Computed values

Compound & Symmetry & System & Theory & Remark & Result & measured \\
\hline
MnW & #221 & - & PET-OMat-S (machine-learned potential) & not the ground state & formation energy per atom 0.09 eV/atom & - \\
MgZnO2 & P3m1 & - & GW (G₀W₀@LDA) & - & calculated min. direct gap 3.703 eV & MgZnO2 (alloy, P63mc): band gap = 4.5 eV (film) \\
Sn & Pm-3m & at 2 GPa & PET-OMat-S (machine-learned potential) & - & volume 28.0 Å³ per atom & Sn (I41/amd) at ambient pressure: volume = 27.06 Å³/atom (298 K, diffraction) \\
In3NiCo2 & #164 & - & DFT (PBE) & - & density 9.280 g cm⁻³; mean nearest-neighbor separation 2.714 Å; lattice constant a 4.446 Å; unit-cell edge length c 5.446 Å; In-site bond length averaged over the 8 nearest neighbours 2.723 Å & - \\